When a sheet of SnSSe (two layers, turned 180°, S over Se) is calculated with HSE03 (remark: doubtful), the electron affinity (EA) is 5.00 eV.
We ran PBE+D3(BJ) on a sheet of SnS2 (two layers, parallel, S over S) and found that its electron affinity (EA) is 5.24 eV.
We ran PBE+D3(BJ) on a nanosheet of InGaTe<sub>2</sub> (two layers, turned 180°, Te over Te) (remark: doubtful) and found that its IP is 5.07 eV.
When Pd (Fm-3m) is calculated with DFT (PBEsol), the a-axis length is 3.873 Å, the density is 12.16 g cm⁻³, the average nearest-neighbor distance is 2.739 Å and the avg. distance from Pd to its 12 NNs is 2.739 Å. Measurements on Pd (Fm-3m) find a = 3.89 Å (cubic) and a density of 11.9 g/cm³.
We ran rev-vdW-DF2 on NbSTe (No. 160) and found that its DOS within ~0.4 eV of E<sub>F</sub> is 0.757 states/eV per atom.
We ran rev-vdW-DF2 on Mo<sub>4</sub>SeTe<sub>7</sub> (No. 6) and found that its formation enthalpy is -0.30 eV atom⁻¹.
When a nanosheet of Bi<sub>2</sub>Se<sub>2</sub>Te (two layers, turned 180°, Se over Se) is calculated with DFT (r2SCAN), the IP is 5.98 eV.
When a sheet of VS2 (two layers, turned 180°, S over S) is calculated with DFT (PBEsol), the work function φ is 6.09 eV.
We ran SevenNet-l3i5 (machine-learned potential) on ZrClF (No. 194) and found that its cell volume per atom is 23.6 Å³/atom.
We ran hybrid DFT (HSE06) on a sheet of GaSe and found that its calculated band gap E<sub>g</sub> is 3.01 eV.
We ran DFT (r2SCAN) on MgCu2-type ZrV<sub>2</sub> and found that its cell volume per atom is 16.4 Å³/atom. When it is measured, the volume is 17.15 Å³/atom (diffraction).
We ran DFT (LDA) on K<sub>2</sub>PtSeS (No. 47) (1 + 1 superlattice) and found that its formation enthalpy is -0.99 eV atom⁻¹.
When a nanosheet of WSe<sub>2</sub> (two layers, turned 180°, Se over Se) is calculated with PBE+D3(BJ), the a-axis length is 3.280 Å, the average nearest-neighbor distance is 2.536 Å, the distance between the outermost atomic planes is 10.36 Å and the centre-to-centre interlayer spacing is 6.988 Å.
When a nanosheet of GaS (two layers, turned 180°, S over a hollow) is calculated with HSE03, the electron affinity (EA) is 3.70 eV.
We ran DFT (PBE) on In<sub>2</sub>Al<sub>2</sub>SbAs<sub>2</sub>P (No. 25) (1 + 1 superlattice) and found that its formation enthalpy is -0.28 eV atom⁻¹.
When BaSrZrSnO<sub>6</sub> (No. 99) (1 + 1 superlattice) is calculated with DFT (PBEsol), the effective mass of electrons is 0.32 m₀.
We ran WC on GeSi<sub>3</sub> (No. 156) and found that its cell volume per atom is 21.0 Å³/atom.
When NaAgCl2 (P4/mmm) (3 + 3 superlattice) is calculated with DFT (PBEsol), the formation enthalpy is -1.12 eV atom⁻¹.
When PdFeCoNi (No. 47) is calculated with MACE-MPA-0 (machine-learned potential), the cell volume per atom is 12.5 Å³/atom.
When a nanosheet of Sb<sub>2</sub>Se<sub>2</sub>Te (two layers, turned 180°, Se over Te) is calculated with hybrid DFT (HSE06), the calculated direct gap E<sub>g</sub>,dir is 0.749 eV.
When TiPtGe2 (Pmn21) is calculated with DFT (PBEsol), the a-axis length is 3.697 Å, the unit-cell parameter b is 5.612 Å, the length of lattice vector c is 6.264 Å, the density is 9.920 g cm⁻³, the average nearest-neighbor distance is 2.561 Å and the avg. distance from Ge to its 8 NNs is 2.658 Å.
When Al<sub>2</sub>PAs (No. 160) is calculated with WC, the effective mass of electrons is 0.31 m₀.
When a sheet of In2SeS is calculated with PBE+D3(BJ), the a-axis length is 3.949 Å, the average nearest-neighbor distance is 2.599 Å and the distance between the outermost atomic planes is 5.288 Å.
When Al<sub>2</sub>Ga<sub>2</sub>P<sub>2</sub>AsSb (No. 81) (2 + 2 superlattice) is calculated with GFN1-xTB (tight binding), the cell volume per atom is 23.1 Å³/atom.